Computed values

Formula, Symmetry, System, measured, Method, Calculated band gap E_g [eV]
ordered Ga0.25Al0.75N, Pm, +1.2% uniaxial strain along [100], "Ga0.25Al0.75N (alloy, P63mc): band gap 5.2 eV (film, doped, 295 K, photoluminescence)", HSE06@PBE, 4.78
Rb5Cl4I, P4/mmm, on the lattice of Cs5Cl4I, -, HSE03, 4.23